{"compound": "Nb1 Ru6 Ti5", "space_group": "#71", "system": "neutral Ti_Ru defect (next to 1 Nb and 7 Ti), 24-atom host supercell", "method": "HISS", "N(E) within ~0.4 eV of EF [states/eV per atom]": 0.290}
{"compound": "PdSe2", "space_group": "Pa-3", "system": "(010) surface, 15.0 Å film", "experiment": "PdSe2 (puckered pentagonal layered, Pbca): work function = 4.88 eV (film, 20 layers, Kelvin probe force microscopy)", "method": "HSE06 hybrid DFT", "E_vac − EF [eV]": 4.89}
{"compound": "Ge2 W1", "space_group": "#139", "system": "Sn_W defect, 1-in-9 replacement", "method": "r2SCAN+SOC", "substitutional energy [eV]": 3.84}
{"compound": "GdGa2", "space_group": "P6/mmm", "experiment": "volume = 21.30 Å³/atom (diffraction)", "method": "DFT (PBEsol)", "mean atomic volume [Å^3/atom]": 20.6}
{"compound": "Cl6 Cs2 Na1 Ti1", "space_group": "#225", "method": "DFT (PBEsol)", "heat of formation [eV atom⁻¹]": -1.92}
{"compound": "Sc1 Sn2 Zr3", "space_group": "#115", "system": "neutral V_Sn defect, 24-atom host supercell", "method": "DFT-LDA", "N(E) within ~0.4 eV of EF [states/eV per atom]": 1.017}
{"compound": "USb", "space_group": "Pm-3m", "system": "(110) surface, 10.4 Å film", "method": "DFT (PBEsol)", "N(E) within ~0.2 eV of EF [states/eV per atom]": 2.830, "spin polarization near EF [%]": 84.70, "maximum local spin moment [μB]": 2.485}
{"compound": "In3Al2As4Sb", "space_group": "Imm2", "system": "(010) surface, 4.3 Å film", "method": "HSEsol+SOC", "VBM depth below vacuum [eV]": 5.19}
{"compound": "Ga3 Mg3 Pd1 Pt2", "space_group": "#189", "system": "(10-10)-oriented surface, 12.0 Å slab", "method": "DFT (PBEsol)", "remark": "doubtful", "N(E) within ~0.2 eV of EF [states/eV per atom]": 0.391}
{"compound": "L12 TaIr3", "space_group": "#221", "system": "Mn_Ta defect, 1-in-8 replacement", "method": "DFT-LDA", "N(E) within ~0.4 eV of EF [states/eV per atom]": 0.548, "spin polarization near EF [%]": 16.75, "net spin magnetic moment per cell [μB]": 3.216, "maximum local spin moment [μB]": 3.114}
{"compound": "Mo4 S7 Te1", "space_group": "#8", "system": "neutral V_S defect (site 4 of 7), 24-atom host supercell", "method": "HSE06+D3(BJ)", "calculated widest DOS gap near the Fermi level EF [eV]": 0.442, "calculated highest occupied to lowest unoccupied eigenvalue gap [eV]": 0.442}
{"compound": "In2 O1 Y6", "space_group": "#225", "system": "neutral O_i defect, 36-atom supercell, elemental reference states", "method": "HSE06 hybrid DFT", "remark": "doubtful: it includes the strain energy of another functional's geometry", "energy of formation [eV]": -6.49}
{"compound": "Cr1 F4 Na2", "space_group": "#14", "system": "(0 1 0)-oriented surface, 14.0 Å slab", "method": "HSE06 hybrid DFT", "net magnetic moment μ [μB/atom]": 0.57}
{"compound": "Au1 K3 O2 Rb2 Te1", "space_group": "#115", "method": "HSE06 hybrid DFT", "K0 [GPa]": 23}
{"compound": "Al1 As1 Ga1 Sb1", "space_group": "#1", "system": "neutral As_Al defect (site 1 of 3), 36-atom host supercell", "method": "HSE06 hybrid DFT", "calculated widest DOS gap near the Fermi level EF [eV]": 0.562, "calculated highest occupied to lowest unoccupied eigenvalue gap [eV]": 0.562}
{"compound": "Zn5TeS2Se2", "space_group": "P1", "method": "DFT (PBEsol)", "electron band mass [m_e]": 0.11}
{"compound": "Rb2TiCl4Br2", "space_group": "I4/mmm", "system": "(100) surface, 10.7 Å film", "method": "DFT (PBEsol)", "surface energy per unit area [J m⁻²]": 0.09}
{"compound": "Mg2La3In", "space_group": "P4/mmm", "system": "(110) surface, 13.8 Å film", "method": "r2SCAN meta-GGA", "surface energy per unit area [J m⁻²]": 0.79}
{"compound": "Ag3 Pd5", "space_group": "#44", "method": "PET-MAD-S 1.6 (machine-learned potential)", "mean atomic volume [Å^3/atom]": 15.8}
{"compound": "SrMg6La5", "system": "(001) film, about 8 Å thick ({110} on the underlying cubic axes)", "method": "PBEsol+SOC", "remark": "doubtful", "N(E) within ~0.2 eV of EF [states/eV per atom]": 1.353}
{"compound": "Ge2 Ta1 V2 Zr1", "space_group": "#99", "method": "r2SCAN+SOC", "N(E) within ~0.4 eV of EF [states/eV per atom]": 0.440}
{"compound": "Al3 La2 Pt1", "space_group": "#166", "method": "DFT (PBEsol)", "N(E) within ~0.4 eV of EF [states/eV per atom]": 0.587}
{"compound": "Y3Sc2", "space_group": "C2/c", "system": "(001) surface, 8.3 Å film", "method": "HISS", "N(E) within ~0.2 eV of EF [states/eV per atom]": 1.481}
{"compound": "CaZn", "space_group": "Cmcm", "system": "neutral Zn vacancy, 24-atom cell, Ca-rich", "method": "r2SCAN meta-GGA", "energy of formation [eV]": 0.31}